Computed values

* tungsten hemiboride (#140), under biaxial strain of +1.5% in the (110) plane: DFT-PBEsol volume 12 Å³/atom; vs observed: unstrained W2B (I4/mcm): volume 12.26 Å³/atom (diffraction)
* Pt2P3N (#4): DFT-r2SCAN volume 14 Å³/atom
* Mg3STe2 (#44): DFT (LDA) volume 28 Å³/atom
* Ca2FeCo3Si2P2 (#5), under biaxial strain of +1.2% in the (001) plane: DFT-PBEsol volume 14 Å³/atom
* Ga3AlAs2Sb2 (#25): MACE-MPA-0 (machine-learned potential) volume 27 Å³/atom
* AgInTe2 (I-42d), at 0.5 GPa: DFT-HSE06 volume 34 Å³/atom; vs observed: AgInTe2 (I-42d) at ambient pressure: volume 33.02 Å³/atom (diffraction)
* ruthenia (#136): mBEEF volume 10 Å³/atom; vs observed: volume 10.46 Å³/atom (diffraction)
* LiTiRhPb (F-43m): DFT-r2SCAN volume 16 Å³/atom
* K2AcLaO4 (#10): MACE-MPA-0 (machine-learned potential) volume 20 Å³/atom
* Al3BPAsSb2 (#38): DFT-PBEsol volume 23 Å³/atom
* Cs3Au3P2 (R-3m), +2.25% uniaxial strain along [11-20]: DFT-HSE06 volume 34 Å³/atom
* LaNiGa3 (#119): rMS-RPBEl volume 19 Å³/atom
* Hf2CS MAX phase: DFT (LDA) volume 14 Å³/atom
* Au3Ag (#139): DFT-r2SCAN volume 17 Å³/atom
* MoCo2Al3 (#123): DFT (LDA) volume 12 Å³/atom
* W5Mo4 (#139), at a pressure of 5 GPa: MACE-MPA-0 (machine-learned potential) volume 16 Å³/atom